Computed values

| Formula | Space group | Functional | Result | experiment |
|---|---|---|---|---|
| Ca2PdPt | Fm-3m | DFT-r2SCAN | average Ca Bader charge 1.35 e; average Pd Bader charge -1.07 e; average Pt Bader charge -1.63 e | - |
| Ti4Ir2Cu3 | P-3m1 | DFT-r2SCAN | E_f -0.46 eV/atom | - |
| Fr2CaAt4 | I4/mmm | r2SCAN+rVV10 shifted to the HSE06 gap | static index of refraction (electronic only) 1.91; ε∞ 3.64; n(589 nm) 1.98; long-wavelength refractive-index anisotropy 0.007; 589 nm birefringence 0.006; Abbe no. 18 | - |
| FeNiRh | I4mm | DFT-r2SCAN | volume-specific absorption cross-section σ_abs/V of a small sphere in H₂O (400–700 nm) 11 μm²/μm³; volume-specific absorption cross-section σ_abs/V of a small sphere in H₂O (700–1350 nm) 3.5 μm²/μm³ | - |
| LaNiP | P63/mmc | DFT-r2SCAN | barycentre of the filled part of the P 3p band referenced to the Fermi energy -3.51 eV | - |
| 2-MnP4 | - | DFT-r2SCAN | stiffness matrix element C24 -3.9 GPa; stiffness matrix element C25 15.4 GPa; stiffness matrix element C26 3.9 GPa; stiffness matrix element C34 -14.6 GPa; stiffness matrix element C35 -19.9 GPa; stiffness matrix element C36 -4.3 GPa | - |
| VCrC2 | R-3m | DFT-r2SCAN | largest on-site spin moment (sphere-integrated) 1.74 Bohr magnetons | - |
| CuMg3Sc4 | P4/mmm | DFT-r2SCAN | reflectivity at 450 nm 51 %; reflectivity at 550 nm 54 %; reflectivity at 633 nm 57 %; reflectivity at 650 nm 58 % | - |
| 2H-MoSe2 | P63/mmc | GW (G0W0@r2SCAN) | calculated electronic band gap 1.35 eV | band gap = 1.2 eV (single crystal, optical absorption) |
| Bi12Pd4Sr | Im-3 | r2SCAN+rVV10 | plasma energy ħω_p 3.63 eV; RMS Fermi velocity 5.10 ×10⁵ m/s; product of resistivity and mean free path 21.4 ×10⁻¹⁶ Ω m² | - |
| Ge4La2PdPt3 | P-4m2 | DFT-r2SCAN | energy width ΔE of the hyperbolic window 0.00 eV; absorptive part ε2 of the interband dielectric function averaged from 800 to 2500 nm 35 | - |
| LiCu6Al | P-6m2 | DFT-r2SCAN | unscreened plasma energy of the conduction electrons 7.06 eV; smallest principal value of unscreened ħω_p 6.68 eV; lowest volume plasmon energy Ep 12.31 eV; plasmonic figure of merit −ε′/ε″ at 633 nm 1.8; solar energy absorption of an opaque layer 22 %; light transmittance τv of a 10 nm layer 33 % | - |
| Pd4SnSr2Zn3 | P-4m2 | DFT-r2SCAN | DOS(EF) (with SOC) 0.40 per eV per atom | - |
| CSbY2 | P63/mmc | DFT-r2SCAN | orbital-resolved DOS at EF for Y 4d (eV⁻¹ per Y atom) 0.30; orbital-resolved DOS at EF for C 2p (eV⁻¹ per C atom) 0.023; orbital-resolved DOS at EF for Sb 5s (eV⁻¹ per Sb atom) 0.009; orbital-resolved DOS at EF for Sb 5p (eV⁻¹ per Sb atom) 0.44 | - |
| C13H5ClO9Ru3 | P-1 | r2SCAN+rVV10 | closest H–C contact distance 1.08 Å; closest C–O contact distance 1.14 Å; C–C nearest-neighbor distance 1.38 Å; closest Ru–C contact distance 1.84 Å; closest Ru–Cl contact distance 2.45 Å | - |
| Ga6Ir5Rh | Cmmm | DFT-r2SCAN | density of electronic states at εF 0.32 per eV per atom | - |
| Al3NiSc | Pnma | DFT-r2SCAN | orbital-resolved DOS at EF for Sc 3d (eV⁻¹ per Sc atom) 0.91; orbital-resolved DOS at EF for Ni 3d (eV⁻¹ per Ni atom) 0.34; orbital-resolved DOS at EF for Al 3p (eV⁻¹ per Al atom) 0.25 | - |
| Ba2F8Zn | C2/m | DFT-HSE06 | calculated direct gap Eg^dir 1.99 eV | - |
| GdGeKSe4 | P21 | r2SCAN+rVV10 | me* (DOS) 3.0 mₑ; conduction-band effective DOS at 300 K 1.3e+20 per cm³; ΔE to next CB (same spin) 0.16 eV; valence-band hole effective mass 0.73 mₑ; density of states effective mass of holes 1.6 mₑ; effective valence band density of states (300 K) 5e+19 per cm³ | - |
| KO5OsSr2 | Immm | DFT-r2SCAN | number of electrons in occupied 3p states per K atom 6.0; occupied K 3p band center relative to the valence band maximum -13.28 eV; number of electrons in occupied 5d states per Os atom 5.3; occupied Os 5d band center relative to the valence band maximum -4.22 eV; number of electrons in occupied 2p states per O atom 5.1; occupied O 2p band center relative to the valence band maximum -3.08 eV | - |
| TaWIr2 | Pmmm | DFT-r2SCAN | E_f -0.47 eV/atom | - |
| F3In2 | P-1 | DFT-r2SCAN | E_f -2.22 eV/atom | - |
| AuHfMoTi | P4mm | DFT-r2SCAN | average Hf Bader charge 1.32 e; average Ti Bader charge 1.24 e; average Mo Bader charge -1.07 e; average Au Bader charge -1.48 e | - |
| In4MgPd | I4/mcm | DFT-r2SCAN | optical dielectric constant (real part, 633 nm) -15; optical dielectric constant (imaginary part, 633 nm) 29 | - |